Relaxed structures from a DFT study of Co on Zr's site in ZrO2 (P42/nmc)

They can include metastable forms and reference structures, such as a clean host or a free molecule. Learned potentials proposed many of the starting structures, and made any amorphous part.

A periodic cell (CoO40Zr19, net moment 5 μB), relaxed in DD-RSH-CAM with forces of up to 0.18 eV/Å left:
60
Lattice="3.6008 7.2017 -5.2272 3.6008 7.2017 5.2272 7.2017 -3.6008 -5.2272" pbc="T T T"
O 9.945 2.81 -8.125
O 8.088 4.458 -7.567
Zr 6.335 4.48 -6.566
Zr 9.954 4.5 -6.487
O 6.302 6.26 -5.573
O 9.878 2.641 -5.514
O 6.33 2.757 -5.513
O 9.861 6.359 -5.51
O 13.467 9.908 -5.503
O 8.009 0.897 -4.955
O 4.352 4.444 -4.972
O 8.197 4.5 -4.955
O 8.02 8.128 -4.871
O 11.805 8.063 -4.946
Zr 8.125 -0.892 -3.941
Zr 4.519 2.677 -3.907
Zr 8.104 2.698 -3.925
Zr 4.504 6.228 -3.944
Zr 8.085 6.289 -3.941
Zr 11.636 6.301 -3.9
Zr 11.704 9.9 -3.917
Zr 8.102 9.971 -3.948
O 2.677 2.614 -2.974
O 6.296 5.995 -3.022
O 6.313 10.207 -3.022
O 6.359 -1.066 -2.879
O 9.905 2.606 -2.887
O 6.304 2.793 -2.887
O 9.851 6.466 -2.878
O 9.862 9.792 -2.898
O 4.544 0.895 -2.274
O 8.043 0.924 -2.328
O 4.443 4.462 -2.34
O 8.166 4.477 -2.329
O 11.722 8.144 -2.339
O 8.166 11.739 -2.34
O 4.741 8.106 -2.213
O 7.867 8.095 -2.211
Zr 6.303 4.553 -1.361
Zr 6.303 11.647 -1.362
Zr 2.705 0.9 -1.307
Zr 6.319 0.935 -1.269
Zr 2.674 4.517 -1.339
Zr 9.888 4.462 -1.269
Co 6.304 8.1 -1.307
Zr 9.856 8.1 -1.259
O 6.299 6.531 -0.405
O 6.309 9.668 -0.405
O 2.704 2.739 -0.346
O 6.343 2.691 -0.275
O 9.948 6.239 -0.282
O 8.002 4.538 0.281
O 4.653 4.554 0.256
O 0.985 0.869 0.354
O 4.203 8.112 0.401
O 8.404 8.089 0.401
Zr 4.487 6.321 1.317
Zr 8.173 6.299 1.329
O 6.327 6.386 2.254
O 4.463 8.104 2.953

A periodic cell (CoO40Zr19, charge -1, net moment 4 μB), relaxed in DD-RSH-CAM with forces of up to 0.17 eV/Å left:
60
Lattice="3.6008 7.2017 -5.2272 3.6008 7.2017 5.2272 7.2017 -3.6008 -5.2272" pbc="T T T"
O 9.922 2.767 -8.138
O 8.11 4.476 -7.55
Zr 6.351 4.499 -6.55
Zr 9.989 4.5 -6.528
O 6.306 6.288 -5.556
O 6.321 2.743 -5.536
O 9.882 2.657 -5.536
O 9.884 6.345 -5.539
O 13.467 9.904 -5.517
O 8.047 0.895 -4.93
O 4.399 4.483 -4.93
O 8.153 4.505 -4.93
O 8.047 8.117 -4.901
O 11.774 8.076 -4.93
Zr 8.116 -0.903 -3.929
Zr 4.501 2.696 -3.926
Zr 8.106 2.699 -3.914
Zr 4.511 6.279 -3.912
Zr 8.088 6.298 -3.923
Zr 11.674 6.291 -3.922
Zr 8.1 9.922 -3.909
Zr 11.705 9.896 -3.924
O 2.684 2.642 -2.952
O 6.3 6.03 -3
O 6.304 10.172 -3.005
O 6.333 -0.995 -2.91
O 9.919 2.644 -2.915
O 6.293 2.764 -2.914
O 9.875 6.401 -2.912
O 9.887 9.832 -2.909
O 4.524 0.899 -2.292
O 8.063 0.943 -2.305
O 4.45 4.469 -2.299
O 8.151 4.465 -2.306
O 4.645 8.089 -2.26
O 7.957 8.108 -2.255
O 11.704 8.128 -2.325
O 8.159 11.732 -2.302
Zr 2.706 0.898 -1.318
Zr 6.31 0.936 -1.295
Zr 2.656 4.502 -1.325
Zr 9.904 4.458 -1.292
Zr 6.302 4.565 -1.322
Co 6.299 8.098 -1.276
Zr 9.819 8.099 -1.303
Zr 6.314 11.634 -1.322
O 6.302 6.429 -0.369
O 6.311 9.769 -0.376
O 2.697 2.712 -0.331
O 6.335 2.691 -0.29
O 9.92 6.252 -0.312
O 0.946 0.881 0.327
O 4.604 4.517 0.296
O 8.028 4.515 0.299
O 4.27 8.103 0.37
O 8.349 8.098 0.374
Zr 4.512 6.305 1.302
Zr 8.136 6.303 1.296
O 6.326 6.358 2.278
O 4.485 8.105 2.936

A periodic cell (CoO40Zr19, charge -2, net moment 3 μB), relaxed in DD-RSH-CAM:
60
Lattice="3.6008 7.2017 -5.2272 3.6008 7.2017 5.2272 7.2017 -3.6008 -5.2272" pbc="T T T"
O 9.905 2.703 -8.151
O 8.121 4.494 -7.536
Zr 9.999 4.514 -6.56
Zr 6.356 4.501 -6.518
O 6.339 2.711 -5.558
O 9.87 2.686 -5.558
O 9.885 6.338 -5.573
O 6.314 6.31 -5.528
O 13.501 9.88 -5.532
O 8.116 0.886 -4.901
O 4.494 4.495 -4.902
O 8.091 4.512 -4.901
O 8.083 8.118 -4.948
O 11.696 8.101 -4.916
Zr 11.71 6.286 -3.95
Zr 8.116 -0.927 -3.918
Zr 4.478 2.691 -3.929
Zr 8.103 2.699 -3.918
Zr 4.513 6.308 -3.898
Zr 8.093 6.323 -3.916
Zr 8.092 9.891 -3.898
Zr 11.704 9.899 -3.92
O 6.302 6.095 -2.957
O 6.304 10.107 -2.957
O 6.312 -0.917 -2.944
O 2.682 2.668 -2.901
O 6.289 2.699 -2.939
O 9.918 2.703 -2.939
O 9.898 6.319 -2.944
O 9.903 9.899 -2.923
O 4.539 8.094 -2.372
O 8.069 8.106 -2.371
O 4.502 0.909 -2.319
O 8.088 0.941 -2.283
O 4.456 4.473 -2.273
O 8.122 4.463 -2.284
O 11.688 8.11 -2.308
O 8.151 11.729 -2.273
Zr 2.704 0.899 -1.318
Zr 6.302 0.949 -1.316
Zr 9.908 4.448 -1.316
Zr 2.651 4.497 -1.291
Zr 6.286 4.584 -1.296
Co 6.304 8.099 -1.295
Zr 9.809 8.085 -1.332
Zr 6.322 11.615 -1.295
O 2.692 2.688 -0.301
O 6.309 2.719 -0.304
O 6.309 6.321 -0.25
O 9.926 6.261 -0.345
O 6.299 9.877 -0.249
O 0.921 0.88 0.278
O 4.51 4.504 0.325
O 8.112 4.497 0.311
O 4.314 8.099 0.331
O 8.294 8.101 0.332
Zr 4.528 6.306 1.298
Zr 8.1 6.311 1.277
O 6.324 6.333 2.326
O 4.506 8.092 2.907

A periodic cell (CoO40Zr19, charge -3, net moment 2 μB), relaxed in DD-RSH-CAM with forces of up to 0.10 eV/Å left:
60
Lattice="3.6008 7.2017 -5.2272 3.6008 7.2017 5.2272 7.2017 -3.6008 -5.2272" pbc="T T T"
O 9.891 2.558 -8.165
O 8.189 4.551 -7.525
Zr 10.023 4.531 -6.558
Zr 6.394 4.494 -6.474
O 6.439 2.655 -5.598
O 9.757 2.743 -5.599
O 9.857 6.32 -5.586
O 6.355 6.353 -5.528
O 13.568 9.801 -5.537
O 8.114 8.147 -5.004
O 8.183 0.862 -4.865
O 4.704 4.475 -4.907
O 8.016 4.533 -4.867
O 11.453 8.14 -4.862
Zr 8.146 -0.987 -3.941
Zr 4.413 2.696 -3.907
Zr 8.107 2.698 -3.922
Zr 4.509 6.298 -3.921
Zr 11.681 6.31 -3.946
Zr 8.068 6.384 -3.946
Zr 8.107 9.9 -3.924
Zr 11.708 9.901 -3.902
O 6.345 -0.762 -2.953
O 6.263 2.675 -2.969
O 9.948 2.725 -2.968
O 6.3 6.061 -2.988
O 9.867 6.156 -2.953
O 6.314 10.14 -2.987
O 2.635 2.665 -2.871
O 9.922 10.05 -2.939
O 4.437 8.083 -2.483
O 8.182 8.118 -2.49
O 4.486 0.963 -2.341
O 4.423 4.416 -2.295
O 11.625 8.048 -2.295
O 8.19 11.793 -2.295
O 8.113 1.056 -2.234
O 8.1 4.342 -2.24
Zr 6.251 4.542 -1.396
Zr 6.364 11.66 -1.397
Zr 2.707 0.897 -1.347
Zr 6.3 0.968 -1.327
Zr 9.911 4.427 -1.327
Zr 9.791 8.067 -1.328
Zr 2.618 4.505 -1.244
Co 6.295 8.101 -0.91
O 9.938 6.277 -0.358
O 2.644 2.644 -0.301
O 6.228 2.797 -0.313
O 6.334 6.076 -0.139
O 6.265 10.127 -0.138
O 0.884 0.851 0.228
O 4.292 4.525 0.324
O 4.373 8.093 0.312
O 8.225 8.107 0.308
O 8.338 4.458 0.357
Zr 4.601 6.301 1.322
Zr 8.135 6.287 1.277
O 6.378 6.336 2.355
O 4.526 8.037 2.889

A periodic cell (CoO40Zr19, charge -4, net moment 1 μB), relaxed in DD-RSH-CAM with forces of up to 0.11 eV/Å left:
60
Lattice="3.6008 7.2017 -5.2272 3.6008 7.2017 5.2272 7.2017 -3.6008 -5.2272" pbc="T T T"
O 9.878 2.242 -8.363
O 8.235 4.501 -7.617
Zr 6.376 4.507 -6.521
Zr 9.916 4.706 -6.424
O 9.629 2.745 -5.762
O 13.685 9.824 -5.668
O 6.505 2.689 -5.646
O 6.221 6.299 -5.508
O 9.712 6.506 -5.412
O 11.691 8.124 -5.005
O 8.079 0.817 -4.907
O 4.648 4.399 -4.892
O 8.076 4.607 -4.944
O 7.801 8.127 -4.824
Zr 8.142 2.711 -4.03
Zr 4.518 6.289 -3.999
Zr 11.686 6.303 -3.97
Zr 8.126 -0.981 -3.851
Zr 8.079 9.902 -3.923
Zr 11.673 9.86 -3.885
Zr 4.417 2.66 -3.771
Zr 8.081 6.381 -3.806
O 9.954 2.929 -3.13
O 6.354 2.665 -2.989
O 9.888 10.225 -3.002
O 6.299 -0.71 -2.851
O 6.253 6.093 -2.921
O 9.936 6.093 -2.892
O 6.337 10.015 -2.863
O 2.576 2.724 -2.782
O 4.16 7.886 -2.585
O 8.246 1.142 -2.356
O 8.351 8.119 -2.446
O 11.523 8.099 -2.356
O 8.085 4.472 -2.298
O 8.116 11.865 -2.254
O 4.512 1.14 -2.156
O 4.484 4.313 -2.21
Zr 6.458 0.977 -1.43
Zr 9.947 4.399 -1.433
Zr 2.603 4.508 -1.337
Zr 6.292 4.562 -1.319
Co 5.393 8.861 -1.334
Zr 2.722 0.937 -1.213
Zr 9.828 8.011 -1.166
Zr 6.354 11.532 -1.21
O 6.209 2.698 -0.305
O 9.886 6.172 -0.27
O 2.653 2.737 -0.229
O 6.362 6.127 -0.074
O 6.425 9.92 -0.004
O 0.963 0.912 0.227
O 8.232 4.36 0.247
O 4.293 8.066 0.327
O 4.321 4.563 0.356
O 8.374 8.068 0.477
Zr 8.136 6.176 1.21
Zr 4.68 6.296 1.391
O 6.47 6.325 2.426
O 4.6 7.998 2.888

A periodic cell (CoO40Zr19, charge -5), relaxed in DD-RSH-CAM with forces of up to 0.11 eV/Å left:
60
Lattice="3.6008 7.2017 -5.2272 3.6008 7.2017 5.2272 7.2017 -3.6008 -5.2272" pbc="T T T"
O 9.896 2.233 -8.389
O 8.257 4.476 -7.651
Zr 6.338 4.526 -6.512
Zr 9.922 4.765 -6.416
O 9.597 2.759 -5.806
O 6.537 2.694 -5.653
O 13.783 9.816 -5.716
O 6.142 6.304 -5.535
O 9.651 6.557 -5.343
O 8.058 4.636 -4.969
O 11.729 8.21 -5.046
O 8.077 0.808 -4.941
O 4.683 4.364 -4.87
O 7.69 8.099 -4.748
Zr 8.145 2.722 -4.071
Zr 11.67 6.341 -4.096
Zr 4.513 6.314 -4.04
Zr 8.072 9.899 -3.958
Zr 11.641 9.882 -3.82
Zr 8.144 -0.956 -3.749
Zr 4.398 2.641 -3.729
Zr 8.103 6.365 -3.74
O 9.95 2.993 -3.193
O 6.371 2.686 -2.977
O 9.853 10.263 -2.982
O 6.224 6.046 -2.933
O 9.993 6.033 -2.902
O 6.253 -0.695 -2.848
O 2.53 2.707 -2.785
O 6.378 9.955 -2.814
O 4.203 7.916 -2.556
O 8.3 1.185 -2.453
O 8.418 8.075 -2.442
O 11.504 8.141 -2.383
O 8.086 4.508 -2.306
O 8.09 11.892 -2.257
O 4.46 4.248 -2.184
O 4.528 1.189 -2.085
Zr 9.972 4.392 -1.451
Zr 6.535 0.934 -1.445
Zr 2.581 4.517 -1.344
Zr 6.284 4.506 -1.343
Co 5.306 8.966 -1.301
Zr 2.729 0.961 -1.197
Zr 6.322 11.511 -1.219
Zr 9.848 8.009 -1.123
O 6.179 2.664 -0.278
O 9.829 6.16 -0.278
O 2.683 2.764 -0.211
O 6.384 6.06 -0.075
O 6.431 9.893 -0.007
O 8.255 4.295 0.218
O 0.938 0.964 0.251
O 4.313 8.041 0.302
O 4.304 4.578 0.366
O 8.387 8.063 0.514
Zr 8.136 6.119 1.17
Zr 4.703 6.298 1.408
O 6.514 6.303 2.424
O 4.627 7.898 2.923

A periodic cell (CoO40Zr19, charge -5, net moment 2 μB), relaxed in DD-RSH-CAM:
60
Lattice="3.6008 7.2017 -5.2272 3.6008 7.2017 5.2272 7.2017 -3.6008 -5.2272" pbc="T T T"
O 9.89 2.192 -8.405
O 8.252 4.472 -7.648
Zr 6.343 4.523 -6.509
Zr 9.922 4.765 -6.421
O 9.591 2.757 -5.812
O 13.781 9.816 -5.718
O 6.536 2.693 -5.645
O 6.148 6.309 -5.54
O 9.654 6.559 -5.343
O 8.061 4.636 -4.97
O 11.727 8.201 -5.041
O 8.071 0.804 -4.933
O 4.696 4.371 -4.878
O 7.691 8.106 -4.743
Zr 8.149 2.718 -4.071
Zr 11.682 6.332 -4.098
Zr 4.511 6.314 -4.05
Zr 8.072 9.91 -3.959
Zr 8.135 -0.969 -3.755
Zr 11.644 9.875 -3.819
Zr 4.405 2.65 -3.719
Zr 8.107 6.368 -3.743
O 9.95 2.985 -3.187
O 6.38 2.698 -2.968
O 9.851 10.251 -2.978
O 9.996 6.047 -2.897
O 6.226 6.053 -2.934
O 6.249 -0.696 -2.846
O 2.529 2.707 -2.768
O 6.375 9.986 -2.828
O 4.142 7.878 -2.61
O 8.291 1.187 -2.438
O 8.393 8.069 -2.421
O 11.5 8.142 -2.375
O 8.096 4.518 -2.309
O 8.094 11.892 -2.256
O 4.471 4.253 -2.183
O 4.534 1.19 -2.083
Zr 9.981 4.394 -1.45
Zr 6.539 0.934 -1.438
Zr 2.584 4.513 -1.348
Zr 6.293 4.514 -1.346
Co 5.316 8.948 -1.318
Zr 2.729 0.967 -1.196
Zr 6.329 11.507 -1.208
Zr 9.844 8.009 -1.124
O 6.179 2.663 -0.277
O 9.827 6.16 -0.276
O 2.682 2.766 -0.21
O 6.383 6.077 -0.079
O 6.464 9.912 0.033
O 0.942 0.97 0.223
O 8.248 4.295 0.218
O 4.289 8.04 0.307
O 4.303 4.58 0.365
O 8.393 8.064 0.525
Zr 8.135 6.12 1.169
Zr 4.7 6.295 1.413
O 6.512 6.3 2.421
O 4.63 7.903 2.904

A periodic cell (CoO40Zr19, charge +1, net moment 4 μB), relaxed in DD-RSH-CAM:
60
Lattice="3.6008 7.2017 -5.2272 3.6008 7.2017 5.2272 7.2017 -3.6008 -5.2272" pbc="T T T"
O 9.929 2.803 -8.083
O 8.104 4.533 -7.56
Zr 6.332 4.441 -6.575
Zr 9.959 4.481 -6.451
O 6.324 6.25 -5.644
O 9.884 2.613 -5.46
O 6.327 2.739 -5.486
O 13.461 9.942 -5.456
O 9.876 6.339 -5.442
O 4.358 4.451 -4.954
O 8.187 4.475 -4.952
O 8.018 0.874 -4.913
O 8.048 8.105 -4.889
O 11.819 8.06 -4.905
Zr 8.097 6.269 -3.959
Zr 8.185 9.931 -3.959
Zr 8.096 -0.943 -3.919
Zr 4.5 2.648 -3.899
Zr 8.081 2.682 -3.91
Zr 4.476 6.229 -3.932
Zr 11.608 6.272 -3.862
Zr 11.713 9.916 -3.919
O 2.665 2.596 -2.957
O 6.291 6.047 -3.021
O 6.286 2.768 -2.862
O 9.92 9.893 -2.884
O 6.334 9.962 -2.907
O 6.364 -0.979 -2.803
O 9.866 2.608 -2.82
O 9.83 6.391 -2.813
O 4.537 0.882 -2.274
O 8.079 0.9 -2.298
O 8.139 4.443 -2.346
O 4.426 4.451 -2.345
O 11.702 8.11 -2.306
O 4.646 8.179 -2.273
O 8.008 8.199 -2.285
O 8.128 11.74 -2.339
Co 6.332 8.445 -1.598
Zr 6.282 4.455 -1.382
Zr 2.692 0.911 -1.312
Zr 6.317 0.872 -1.27
Zr 2.661 4.497 -1.323
Zr 9.855 4.49 -1.284
Zr 6.3 11.737 -1.297
Zr 9.867 8.071 -1.213
O 6.323 6.604 -0.853
O 6.326 9.735 -0.388
O 6.331 2.643 -0.255
O 2.732 2.743 -0.295
O 9.961 6.218 -0.206
O 1.011 0.857 0.345
O 4.714 4.564 0.261
O 7.967 4.557 0.266
O 4.226 8.09 0.396
O 8.372 8.066 0.39
Zr 4.396 6.3 1.351
Zr 8.22 6.29 1.384
O 6.302 6.438 2.044
O 4.439 8.099 2.961

A periodic cell (CoO40Zr19, charge +3, net moment 4 μB), relaxed in DD-RSH-CAM with forces of up to 0.16 eV/Å left:
60
Lattice="3.6008 7.2017 -5.2272 3.6008 7.2017 5.2272 7.2017 -3.6008 -5.2272" pbc="T T T"
O 9.835 2.812 -8.227
O 7.901 4.402 -7.685
Zr 9.783 4.405 -6.69
Zr 6.189 4.432 -6.535
O 10.136 2.661 -5.594
O 13.687 9.936 -5.602
O 9.96 6.255 -5.524
O 6.353 2.691 -5.437
O 6.386 6.098 -5.345
O 8.283 4.333 -5.094
O 4.439 4.397 -5.096
O 8.089 0.857 -4.973
O 11.764 8.166 -4.997
O 8.118 8.017 -4.949
O 4.809 8.057 -4.817
Zr 8.371 6.097 -4.152
Zr 4.358 6.227 -4.075
Zr 4.587 2.597 -4.013
Zr 8.003 9.915 -4.039
Zr 8.054 2.621 -3.916
Zr 8.045 -0.992 -3.831
Zr 11.804 6.481 -3.848
Zr 11.504 9.864 -3.85
O 2.871 3.026 -3.031
O 6.296 10.156 -3.028
O 6.194 -0.996 -2.895
O 9.878 2.824 -2.921
O 6.738 6.876 -2.925
O 6.284 2.731 -2.824
O 9.857 6.523 -2.841
O 9.692 9.6 -2.811
O 8.008 4.632 -2.476
O 8.12 11.737 -2.474
O 4.503 0.901 -2.367
O 8.045 0.907 -2.363
O 4.714 4.881 -2.444
O 11.789 8.171 -2.344
O 7.216 7.846 -2.24
O 4.482 8.212 -2.146
Zr 2.881 4.484 -1.421
Zr 6.295 11.605 -1.373
Zr 6.299 0.875 -1.318
Zr 9.715 4.473 -1.331
Zr 6.316 4.435 -1.232
Zr 10.099 8.013 -1.167
Zr 2.833 0.736 -1.126
Co 5.836 8.097 -0.801
O 2.891 2.679 -0.437
O 10.061 6.16 -0.257
O 6.204 9.823 -0.323
O 6.313 2.656 -0.214
O 6.213 6.33 -0.223
O 4.578 4.431 0.136
O 8.063 4.488 0.169
O 8.291 8.022 0.23
O 4.585 8.134 0.776
Zr 4.452 6.159 1.249
Zr 7.991 6.318 1.324
O 6.223 6.426 2.46
O 4.552 8.485 3.136

A periodic cell (CoO40Zr19, charge -3), relaxed in DD-RSH-CAM with forces of up to 0.11 eV/Å left:
60
Lattice="3.6008 7.2017 -5.2272 3.6008 7.2017 5.2272 7.2017 -3.6008 -5.2272" pbc="T T T"
O 9.894 2.567 -8.168
O 8.161 4.535 -7.502
Zr 6.346 4.501 -6.482
Zr 9.973 4.524 -6.502
O 6.434 2.679 -5.59
O 9.737 2.715 -5.59
O 9.852 6.324 -5.573
O 13.524 9.808 -5.527
O 6.32 6.348 -5.435
O 8.182 8.14 -5.027
O 8.15 0.849 -4.859
O 4.665 4.471 -4.854
O 8.03 4.544 -4.858
O 11.532 8.114 -4.879
Zr 8.093 -0.999 -3.949
Zr 4.41 2.658 -3.883
Zr 8.095 2.694 -3.905
Zr 4.517 6.302 -3.906
Zr 11.718 6.26 -3.93
Zr 8.098 6.379 -3.937
Zr 8.076 9.882 -3.914
Zr 11.696 9.894 -3.896
O 6.266 2.603 -2.956
O 9.918 2.82 -2.959
O 6.324 -0.79 -2.936
O 9.874 6.206 -2.934
O 9.895 10.077 -2.949
O 2.656 2.703 -2.769
O 6.31 6.185 -2.818
O 6.282 10.033 -2.824
O 4.403 8.076 -2.476
Co 6.299 8.11 -2.486
O 8.197 8.141 -2.472
O 4.448 0.923 -2.331
O 11.63 8.101 -2.275
O 8.14 1.021 -2.233
O 8.054 4.41 -2.238
O 4.479 4.464 -2.229
O 8.107 11.778 -2.225
Zr 2.693 0.892 -1.283
Zr 6.3 0.973 -1.338
Zr 9.893 4.411 -1.335
Zr 2.641 4.493 -1.253
Zr 9.825 8.059 -1.265
Zr 6.28 4.606 -1.248
Zr 6.31 11.585 -1.24
O 6.26 2.784 -0.302
O 9.96 6.262 -0.344
O 2.666 2.642 -0.213
O 6.311 6.138 -0.009
O 6.277 10.039 -0.021
O 0.81 0.84 0.198
O 8.266 4.476 0.347
O 4.305 4.52 0.374
O 4.28 8.081 0.353
O 8.31 8.097 0.357
Zr 8.075 6.314 1.31
Zr 4.58 6.319 1.356
O 6.334 6.312 2.464
O 4.543 8.089 2.892

A periodic cell (CoO40Zr19, charge -3, net moment 2 μB), relaxed in DD-RSH-CAM with forces of up to 0.18 eV/Å left:
60
Lattice="3.6008 7.2017 -5.2272 3.6008 7.2017 5.2272 7.2017 -3.6008 -5.2272" pbc="T T T"
O 9.869 2.666 -8.146
O 8.127 4.544 -7.513
Zr 6.341 4.511 -6.512
Zr 9.988 4.501 -6.539
O 9.802 2.699 -5.57
O 10.098 6.319 -5.633
O 6.385 2.727 -5.535
O 6.28 6.327 -5.513
O 13.563 9.887 -5.541
O 8.257 8.038 -5.024
O 4.488 4.475 -4.896
O 8.1 4.564 -4.885
O 11.794 8.098 -4.853
O 8.138 0.889 -4.844
Zr 11.67 6.233 -3.96
Zr 8.145 -0.963 -3.934
Zr 4.426 2.689 -3.905
Zr 8.087 2.718 -3.884
Zr 4.451 6.322 -3.922
Zr 7.998 6.357 -3.87
Zr 7.996 9.811 -3.879
Zr 11.653 9.89 -3.911
O 6.334 -0.819 -2.97
O 9.927 2.821 -2.965
O 9.854 6.246 -2.992
O 2.662 2.671 -2.881
O 6.239 2.713 -2.922
O 6.223 6.075 -2.936
O 9.904 9.861 -2.87
O 6.214 10.209 -2.87
O 8.03 8.037 -2.355
O 4.507 8.078 -2.403
O 4.473 0.918 -2.338
O 4.415 4.436 -2.271
O 8.057 4.447 -2.256
O 11.65 8.05 -2.254
O 8.143 11.802 -2.257
O 8.1 1.147 -2.206
Zr 2.68 0.893 -1.338
Zr 6.278 0.95 -1.331
Zr 2.621 4.491 -1.263
Zr 6.222 4.544 -1.3
Zr 9.883 4.459 -1.33
Co 6.258 8.058 -1.257
Zr 9.793 8.13 -1.319
Zr 6.302 11.606 -1.243
O 9.915 6.292 -0.379
O 2.671 2.655 -0.279
O 6.383 2.73 -0.282
O 6.343 6.278 -0.243
O 6.302 9.834 -0.231
O 0.864 0.881 0.243
O 4.434 4.512 0.293
O 8.206 4.491 0.35
O 4.374 8.031 0.312
O 8.292 8.115 0.325
Zr 4.533 6.25 1.31
Zr 8.118 6.315 1.26
O 6.333 6.337 2.331
O 4.514 8.13 2.905

A periodic cell (CoO40Zr19, net moment 1 μB), relaxed in DD-RSH-CAM with forces of up to 0.11 eV/Å left:
60
Lattice="3.6008 7.2017 -5.2272 3.6008 7.2017 5.2272 7.2017 -3.6008 -5.2272" pbc="T T T"
O 9.879 2.774 -8.11
O 8.026 4.498 -7.563
Zr 6.266 4.517 -6.502
Zr 9.796 4.529 -6.534
O 6.265 6.333 -5.569
O 6.282 2.72 -5.547
O 9.956 2.744 -5.505
O 9.952 6.296 -5.486
O 13.54 9.868 -5.521
O 8.127 0.99 -4.986
O 4.493 4.484 -5.005
O 8.133 4.537 -4.957
O 11.771 8.063 -4.967
O 8.073 8.115 -4.925
O 4.482 8.108 -4.653
Zr 8.096 -0.763 -3.982
Zr 4.502 2.699 -3.962
Zr 8.11 2.753 -3.906
Zr 4.465 6.205 -3.936
Zr 8.029 6.346 -3.875
Zr 11.654 6.316 -3.885
Zr 8.059 9.917 -3.933
Zr 11.678 9.858 -3.942
O 2.692 2.595 -2.993
O 6.262 5.964 -3.028
O 6.282 10.204 -3.048
O 6.34 -1.035 -2.881
O 9.923 2.639 -2.924
O 6.293 2.796 -2.936
O 9.847 6.408 -2.9
O 9.854 9.775 -2.934
O 8.033 0.938 -2.36
O 4.396 4.461 -2.366
O 11.704 8.086 -2.367
O 8.168 11.74 -2.381
O 4.567 0.892 -2.308
O 8.163 4.453 -2.31
O 7.903 8.055 -2.249
O 4.64 8.048 -1.989
Zr 2.736 0.916 -1.383
Zr 6.263 4.508 -1.401
Zr 9.754 8.109 -1.369
Zr 6.31 11.651 -1.398
Zr 6.32 0.896 -1.268
Zr 2.639 4.554 -1.306
Zr 9.876 4.475 -1.224
Co 6.4 8.076 -0.866
O 2.647 2.713 -0.373
O 6.413 6.287 -0.358
O 6.454 9.862 -0.41
O 6.362 2.684 -0.309
O 9.949 6.317 -0.285
O 4.556 4.497 0.235
O 8.165 4.471 0.31
O 4.691 8.101 0.31
O 8.194 8.074 0.326
Zr 4.511 6.26 1.283
Zr 8.129 6.259 1.298
O 6.314 6.402 2.263
O 4.447 8.142 2.982

A periodic cell (CoO40Zr19, net moment 3 μB), relaxed in DD-RSH-CAM with forces of up to 0.11 eV/Å left:
60
Lattice="3.6008 7.2017 -5.2272 3.6008 7.2017 5.2272 7.2017 -3.6008 -5.2272" pbc="T T T"
O 9.921 2.809 -8.105
O 8.042 4.501 -7.55
Zr 6.275 4.514 -6.536
Zr 9.836 4.533 -6.47
O 6.305 2.726 -5.568
O 6.285 6.308 -5.565
O 9.877 2.686 -5.499
O 9.873 6.366 -5.504
O 13.552 9.866 -5.516
O 8.068 0.962 -5.001
O 4.471 4.447 -5.02
O 8.052 8.146 -4.956
O 11.784 8.068 -4.973
O 8.16 4.536 -4.941
O 4.548 8.093 -4.621
Zr 8.086 -0.783 -3.978
Zr 4.489 2.67 -3.964
Zr 4.472 6.18 -3.961
Zr 8.104 2.74 -3.919
Zr 11.656 6.304 -3.906
Zr 8.053 6.362 -3.91
Zr 8.059 9.933 -3.933
Zr 11.708 9.878 -3.932
O 2.687 2.571 -2.977
O 6.269 6.023 -3.012
O 9.876 9.795 -2.955
O 6.283 10.172 -3.017
O 6.351 -1.056 -2.882
O 9.904 2.652 -2.904
O 6.279 2.782 -2.949
O 9.866 6.402 -2.907
O 8.037 0.936 -2.364
O 4.405 4.462 -2.381
O 11.73 8.112 -2.379
O 8.147 11.724 -2.381
O 4.557 0.875 -2.345
O 8.137 4.464 -2.308
O 7.974 8.075 -2.312
O 4.705 8.084 -1.872
Zr 2.736 0.917 -1.357
Zr 6.251 4.538 -1.401
Zr 9.851 8.105 -1.36
Zr 6.293 11.623 -1.37
Zr 6.312 0.938 -1.292
Zr 2.657 4.544 -1.306
Zr 9.857 4.464 -1.249
Co 6.535 8.064 -1.014
O 2.661 2.729 -0.355
O 6.383 9.802 -0.359
O 6.376 2.714 -0.325
O 6.379 6.333 -0.332
O 9.98 6.292 -0.301
O 4.551 4.518 0.227
O 8.186 4.488 0.315
O 8.226 8.062 0.286
O 4.335 8.102 0.374
Zr 4.483 6.277 1.302
Zr 8.131 6.257 1.322
O 6.302 6.378 2.273
O 4.463 8.12 3.028

A periodic cell (CoO40Zr19, net moment 3 μB), relaxed in DD-RSH-CAM with forces of up to 0.11 eV/Å left:
60
Lattice="3.6008 7.2017 -5.2272 3.6008 7.2017 5.2272 7.2017 -3.6008 -5.2272" pbc="T T T"
O 9.935 2.795 -8.092
O 8.134 4.552 -7.516
Zr 6.375 4.441 -6.499
Zr 10.08 4.485 -6.547
O 6.325 6.304 -5.625
O 6.271 2.675 -5.495
O 9.933 2.685 -5.481
O 9.888 6.261 -5.46
O 13.452 9.924 -5.463
O 8.133 0.895 -4.891
O 4.445 4.506 -4.929
O 8.039 4.466 -4.896
O 8.113 8.086 -4.919
O 11.723 8.065 -4.873
Zr 4.449 2.694 -3.95
Zr 8.197 -0.91 -3.901
Zr 8.067 2.681 -3.865
Zr 4.481 6.312 -3.943
Zr 8.064 6.273 -3.944
Zr 11.624 6.267 -3.888
Zr 8.137 9.885 -3.933
Zr 11.706 9.914 -3.916
O 2.652 2.548 -2.962
O 6.267 6.01 -3.008
O 6.367 10.23 -3.004
O 9.87 2.634 -2.851
O 6.253 2.747 -2.891
O 9.824 6.36 -2.853
O 9.907 9.897 -2.868
O 6.414 -0.959 -2.827
O 4.56 0.837 -2.301
O 8.07 0.956 -2.259
O 4.383 4.377 -2.316
O 8.122 4.408 -2.292
O 11.689 8.095 -2.28
O 4.703 8.171 -2.322
O 7.964 8.192 -2.326
O 8.199 11.864 -2.282
Zr 2.694 0.898 -1.4
Zr 6.236 4.367 -1.39
Zr 2.63 4.511 -1.261
Zr 9.858 4.501 -1.251
Zr 9.768 8.082 -1.306
Zr 6.351 11.715 -1.337
Zr 6.321 0.842 -1.242
Co 6.342 8.266 -1.248
O 6.299 6.418 -0.832
O 6.368 9.866 -0.365
O 6.331 2.637 -0.253
O 2.731 2.681 -0.329
O 9.897 6.287 -0.24
O 0.921 0.894 0.296
O 4.659 4.533 0.286
O 8.011 4.538 0.32
O 4.424 8.091 0.307
O 8.176 8.066 0.304
Zr 4.408 6.288 1.349
Zr 8.25 6.307 1.378
O 6.323 6.48 2.017
O 4.418 8.086 2.922
